| Compound | Space group | System | Method | Remark | Result | observed |
|---|---|---|---|---|---|---|
| decomposition of surface-bound NH$_{3}$ to surface-bound NH$_{2}$ and H on Ru(0001) with 11.8 coadsorbed O atoms per nm² | - | surface cell area 1.02 nm² | harmonic transition-state theory on optB88-vdW//rev-vdW-DF2 | the same calculation in rev-vdW-DF2 missed its lab check on clean surfaces' barriers; any barrier to entering the layer is left out | log10 of the reactive sticking coefficient at 300 °C, neglecting site blocking by the layer -4.6 | - |
| Be-Hf co-doped wurtzite AlN with 8.33% Be and 8.33% Hf on the cation sites | - | zero stress, one Al$_{40}$Be$_{4}$Hf$_{4}$N$_{48}$ special quasirandom structure (SQS) | HSE06 | - | ε$_{11}$^S (static, ⊥ c) 8.68; ε$_{∥}$(0) for E ∥ c at fixed strain 14.61 | - |
| c-HfO$_{2}$ (111) slab in vacuum (Fm-3m, 5 cation layers) | - | at +1.5% biaxial strain, bare, held to its symmetry | one-shot HSE06 on r2SCAN+rVV10 orbitals and geometries | not checked against measurements | ΔE$_{bulk}$ of the parent crystal at the same strain vs. the strain-free m-phase (P21/c) 252.5 meV per cation | - |
| wurtzite AlN | - | Y$_{\mathrm{Al}}$-O$_{\mathrm{N}}$ associate, ground-state configuration in each charge state | HSE06 | not checked against measurements | change in defect formation energy at -1.5% volumetric strain under hydrostatic deformation, charge state +1, Fermi level at the VBM 216 meV; change in defect formation energy at +1.5% volumetric strain under hydrostatic deformation, charge state +1, Fermi level at the VBM -210 meV; formation enthalpy change of the defect in charge state +1 with -2% equibiaxial strain in the (001) plane, Fermi energy at the valence-band edge 364 meV; formation enthalpy change of the defect in charge state +1 with +2% equibiaxial strain in the (001) plane, Fermi energy at the valence-band edge -378 meV; formation energy at -1% strain under [100] uniaxial stress relative to the unstrained crystal, charge state +1, energetically most favourable orientation, Fermi level at the valence band maximum 29 meV; formation energy at +1% strain under [100] uniaxial stress relative to the unstrained crystal, charge state +1, energetically most favourable orientation, Fermi level at the valence band maximum -81 meV | - |
| YMgAl | P$\bar{6}$2m | r2SCAN lattice parameters and atomic positions | LAK + Boltzmann transport with a constant relaxation time | the same calculation in r2SCAN missed its lab check on Hall coefficients for a constant mean free path; the mean Hall coefficient's sign depends on the scattering that is assumed; so anisotropic that a polycrystal's value can lie far from the mean | low-field Hall coefficient R$_{0}$ for H ∥ a at T = 295 K -8.58 ×10⁻¹⁰ m³/C; 295 K low-field ordinary Hall coefficient (B along c, electrons negative, holes positive) 80.3 ×10⁻¹⁰ m³/C; ordinary ⟨R$_{H}$⟩ (295 K, B → 0, orientation average) 21.1 ×10⁻¹⁰ m³/C | - |
| the reaction HCOOH* + O* → HCOO* + OH* on Mo(110) precovered with 10.7 O per nm² | - | 1.12 nm² cell | r2SCAN+rVV10//rev-vdW-DF2 | the same calculation in rev-vdW-DF2 missed its lab check on clean surfaces' barriers; the layer has a lower arrangement that the search missed | reverse barrier height, E$_{b}$,rev, from products at infinite separation on the surface 0.96 eV; transition-state energy relative to that on the clean surface, both referenced to the gas phase 1.16 eV | - |
| InGaZnO$_{4}$ (amorphous, low density, 5.24 g/cm³) | - | O atom (bonded to 2 In and 1 Zn; to 3 In and 1 Zn without the defect; 2.35 Å from the defect) at an O vacancy (charge +2; the missing O was bonded to 2 In and 2 Zn; nearest metals In at 2.0 Å, Zn at 2.2 Å, Zn at 2.3 Å, Ga at 3.4 Å and Ga at 3.8 Å) | r2SCAN | such values missed their lab check; a learned potential made the glass; includes a lasting rearrangement of the glass | ¹⁷O QCC (C_Q) 3.62 MHz; asymmetry parameter η of the electric field gradient tensor 0.68 | - |
| ZrO$_{2}$:Sr (Pca2₁, 3.12% cation-site substitution, 1.56% of O sites vacant for charge balance) | - | (111) thin film, in-plane biaxial strain 0%, one Zr$_{31}$SrO$_{63}$ quasirandom supercell, homogeneous ferroelectric switching along the Pbcm path in which O²⁻ penetrates the cation planes | r2SCAN | not checked against measurements | polarization reversal barrier 140.1 meV per formula unit; relative energy of the reversed state (initial state = 0, dopants not redistributed) -0.1 meV per formula unit; spontaneous polarisation along c, taken as half the switched charge 65.9 μC cm⁻² | - |
| alpha-Al$_{2}$O$_{3}$ | - | Sb$_{\mathrm{Al}}$, charge -1, spin 1/2, about C3 symmetry, nucleus: O with 3 Al at 1.80 to 1.90 Å, 2.61 Å from the atom with the most spin, mean of 3 alike | r2SCAN on HSE06 geometries | in a test radical the isotropic part was over 25% off the all-electron value | ¹⁷O hyperfine coupling (A$_{xx}$ + A$_{yy}$ + A$_{zz}$)/3 -51.1 MHz; ¹⁷O dipolar hyperfine coupling T (A∥ = a$_{iso}$ + 2T) -7.56 MHz | - |
| nitrogen incorporated in place of oxygen in an amorphous In-Ga-O network (In-to-Ga ratio of 2 to 1) | - | at an O site with original bond lengths of 1.85 and 1.87 Å (Ga–O) and 2.30 Å (In–O), E$_{F}$ at the CBM, relative to ½N$_{2}$ and ½O$_{2}$ | DD-PBE0 | a learned potential made the glass; not checked against measurements, and a related check on crystals missed; one site in one model; may include the glass's own relaxation | E$_{f}$ (q = +1) 5.50 eV; E$_{f}$ (q = -1) 3.86 eV | - |
| wurtzite-structure GaN with an overall cation-site Sc fraction of 50% and the dopants filling adjacent cation layers along c in turn | - | zero stress, Ga$_{24}$Sc$_{24}$N$_{48}$ supercell, homogeneous polarization switching via the layered hexagonal phase | LDA | - | spontaneous polarisation along c, taken as half the switched charge 116.5 μC cm⁻² | - |
| [Fe(C$_{3}$H$_{7}$NO$_{2}$)(OH)(H$_{2}$O)$_{4}$]²⁺(aq) | - | octahedral, sextet, ligand bound by 1 carboxyl O, protonated at amine N; ligand, in any protonation state: L-alaninate | ωB97M-V/SMD//B3LYP-D4 with no outer waters | - | intrinsic atomic orbital (IAO) charge of the Fe atom 1.91 e; intrinsic atomic orbital charge on the L-alaninate ligand 0.27 e; mean IAO fragment charge per aquo ligand 0.10 e; hydroxo ligand charge q(OH) from IAO population analysis -0.57 e; IAO charge on the most positive H 0.444 e; atomic spin population of iron 4.31 | - |
| the reaction Al(CH2CHCH2)Cl* → Al(CH2CHCH2)* + Cl* on Al/Rh-terminated RhAl(110) | - | - | r2SCAN+rVV10//rev-vdW-DF2 | this method puts whole depositions too far uphill | ΔE$_{rxn}$ (species adsorbed separately) 0.43 eV | - |
| MoOCl$_{4}$ on bare alpha-MoO$_{3}$(010) | - | non-dissociative adsorption, θ = 0.77 nm⁻² | ωB97M-V//r2SCAN+rVV10 | not checked against measurements | E$_{slab}$+ads − E$_{slab}$ − E$_{ads}$,free -0.74 eV | - |
| amorphous oxide with a metal composition of In:Ga:Zn = 1:1:4 | - | O atom (bonded to 4 Zn; 2.58 Å from the defect) at an O vacancy holding two H (charge 0; as two H on metals; the missing O was bonded to 1 In and 3 Zn; nearest metals Zn at 1.9 Å, Zn at 2.1 Å, Zn at 2.3 Å, In at 2.6 Å and Zn at 3.1 Å) | HSE06 on r2SCAN geometries | such values missed their lab check; a learned potential made the glass | ¹⁷O QCC (C_Q) -2.25 MHz | - |
| SiCl4 adsorbed on GaN(10-10), with one F on each top Ga and one H on each top N | - | coverage 1.01 per nm², intact | r2SCAN+rVV10 | not checked against measurements; at best metastable, as a reacted form is lower in r2SCAN+rVV10 | E$_{slab}$+ads − E$_{slab}$ − E$_{ads}$,free -0.51 eV | - |
| the gas-phase dissociative electron attachment e⁻ + TiMeCl → TiMe + Cl⁻ | - | - | B2GP-PLYP-D3(BJ)//ωB97X-D3(BJ) | not checked against measurements | reaction threshold energy from thermochemistry at 0 K 1.47 eV | - |
| RuAl | Pm$\bar{3}$m | Zr substituting for Ru at the (110) antiphase boundary, displacement vector 1/2[1$\bar{1}$1], after lateral displacement from the ideal structure | r2SCAN | - | distance between zirconium and its closest atom, for Zr on the site nearest the fault plane 2.692 Å; Bader charge on Zr in the bulk-like region far from the fault 1.33 e; shortest interatomic distance to Zr at a site far from the fault 2.791 Å; relaxation volume Ω$_{rel}$ in the bulk-like region distant from the fault 10.7 Å³ | - |
| 4H-SiC | - | C$_{\mathrm{i}}$-C$_{\mathrm{i}}$ associate, 4H polytype, charge 0, Cs symmetry, local vibrational mode: the 3rd highest of 7, mainly a stretch of C-C | PBEsol at r2SCAN's lattice | - | vibrational frequency in the harmonic approximation 1318 cm-1 | - |
| Ba$_{7}$Al$_{13}$ | P$\bar{3}$m1 | - | r2SCAN | - | lattice constant a 6.042 Å; length of lattice vector c 17.257 Å | a = 6.1, c = 17.269 Å (293 K, diffraction) |
| NiAs-type NiBi | - | r2SCAN lattice parameters and atomic positions | r2SCAN + spin-orbit coupling + Boltzmann transport with a constant relaxation time | the same calculation in r2SCAN missed its lab check on Hall coefficients for a constant mean free path | low-field Hall coefficient R$_{0}$ for H ∥ a at T = 295 K -0.595 ×10⁻¹⁰ m³/C; 295 K low-field ordinary Hall coefficient (B along c, electrons negative, holes positive) -2.30 ×10⁻¹⁰ m³/C; ordinary ⟨R$_{H}$⟩ (295 K, B → 0, orientation average) -1.16 ×10⁻¹⁰ m³/C | - |
| product complex of the gas-phase reaction Si(OCH3)3(CH2CH2CH3) + Si(OH)(OSiH3)3 → Si(OCH3)2(CH2CH2CH3)(OSi(OSiH3)3) + CH3OH | - | singlet; second reactant: a molecular model of a lone silanol; surface modeled: silica | PBE0-D3(BJ)//ωB97X-D3(BJ) | not checked against measurements | enthalpy relative to the separated reactants at 298 K -69.4 kJ mol⁻¹ | - |
| gas-phase ion-pair formation e⁻ + HfCl3(NHtBu) → HfCl3⁻ + NHtBu⁺ (rearranged) + e⁻ | - | - | B2GP-PLYP-D3(BJ)//ωB97X-D3(BJ) | not checked against measurements | reaction threshold energy from thermochemistry at 0 K 8.25 eV | - |
| c-Si | - | Cu$_{\mathrm{Si}}$, charge -2, spin 1/2, about Cs symmetry, nucleus: Si with 4 Si at 2.36 to 2.37 Å, 5.72 Å from the atom with the most spin, mean of 2 alike | HSE06 | the isotropic part lacks core polarization | weakest principal silicon-29 hyperfine coupling -24.7 MHz; middle principal silicon-29 HFC value by magnitude -25.9 MHz; ²⁹Si A-tensor eigenvalue of greatest magnitude -38.2 MHz | - |